Simulation summary

Eu3Pd3Bi4 (space group I-43d) by PBE+U -> lattice constant a 10.36 Å
Sr5V4O15 (space group P-3m1) by PBE+U -> lattice constant a 5.496 Å, lattice constant c 11.29 Å
AgCu2Al (space group Imm2), uniaxial strain ε = -0.8% along [001] by PBEsol -> lattice constant a 3.721 Å, lattice constant b 3.758 Å, lattice constant c 23.00 Å, density 8.113 g/cm³, mean distance to the nearest neighbour 2.612 Å, shortest distance from Ag to its first shell of neighbours 2.644 Å
Sr2RhMnO6 (space group P-3m1) by PBE+U -> lattice constant a 5.573 Å, lattice constant c 13.89 Å
InS (space group I4/mcm), uniaxial strain ε = +1.5% along [110] by r²SCAN -> lattice constant a 7.910 Å, lattice constant c 6.600 Å, density 4.726 g/cm³, mean distance to the nearest neighbour 2.696 Å, shortest distance from S to its first shell of neighbours 2.493 Å, longest distance from S to its first shell of neighbours 2.496 Å [observed: unstrained InS (Pnnm): density = 5.18 g/cm³]
Pb4Zn2SeTe5 (space group Pm) by PBE -> lattice constant a 7.780 Å, lattice constant b 4.461 Å, lattice constant c 12.33 Å, density 6.706 g/cm³, mean distance to the nearest neighbour 2.849 Å, β of the conventional cell 104.0 °
VSi (space group Amm2) by PBE -> lattice constant a 3.884 Å, lattice constant b 2.990 Å, lattice constant c 4.549 Å, density 4.967 g/cm³, mean distance to the nearest neighbour 2.531 Å, shortest distance from Si to its first shell of neighbours 2.531 Å
Ga3AlSb4 (space group Cm) by PBEsol -> lattice constant a 14.37 Å, lattice constant b 4.335 Å, lattice constant c 7.501 Å, density 5.221 g/cm³, mean distance to the nearest neighbour 2.649 Å, β of the conventional cell 100.1 °
BaErNi2O5 (space group P4/mmm) by PBE+U -> lattice constant a 3.878 Å, lattice constant c 7.601 Å
stishovite (SiO2) (space group P42/mnm), at 9 GPa by PBE -> lattice constant a 4.183 Å, lattice constant c 2.676 Å, density 4.262 g/cm³, mean distance to the nearest neighbour 1.764 Å, shortest distance from Si to another atom 1.764 Å [observed: SiO2 (rutile, P42/mnm) at ambient pressure: a = 4.177, c = 2.665 Å (300 K); SiO2 (stishovite, P42/mnm) at ambient pressure: density = 4.3 g/cm³]
GeSi5 (space group P2/m), at 3 GPa by PBEsol -> lattice constant a 6.627 Å, lattice constant b 3.831 Å, lattice constant c 9.370 Å, density 2.974 g/cm³, mean distance to the nearest neighbour 2.333 Å, shortest distance from Ge to its first shell of neighbours 2.360 Å
IrGa3 (space group P42/mnm) by PBEsol -> lattice constant a 6.509 Å, lattice constant c 6.609 Å, density 9.521 g/cm³, mean distance to the nearest neighbour 2.451 Å [observed: a = 6.462, c = 6.569 Å (powder XRD)]
Ta2Nb3C5 (space group R-3m), -0.5% biaxial strain in the (0001) plane by PBE -> lattice constant a 3.152 Å, lattice constant c 38.95 Å, density 10.42 g/cm³, mean distance to the nearest neighbour 2.229 Å, shortest distance from Nb to its first shell of neighbours 2.232 Å, longest distance from Nb to its first shell of neighbours 2.249 Å
NaLiTe (space group Pnma) by PBEsol -> lattice constant a 7.634 Å, lattice constant b 4.556 Å, lattice constant c 8.262 Å, density 3.641 g/cm³, mean distance to the nearest neighbour 2.905 Å [observed: a = 7.74 Å (Guinier X-ray powder diffraction, on the paper's own axes)]
Ga6PAs5 (space group Cm) by PBE -> lattice constant a 6.987 Å, lattice constant b 12.10 Å, lattice constant c 6.987 Å, density 4.912 g/cm³, mean distance to the nearest neighbour 2.445 Å, β of the conventional cell 109.4 °
ScGa2AlO6 (space group R3), ε_biax = -0.75% in the (0001) plane by PBEsol -> lattice constant a 5.004 Å, lattice constant c 13.49 Å, density 5.234 g/cm³, mean distance to the nearest neighbour 1.916 Å, shortest distance from Ga to its first shell of neighbours 1.916 Å, longest distance from Ga to its first shell of neighbours 2.086 Å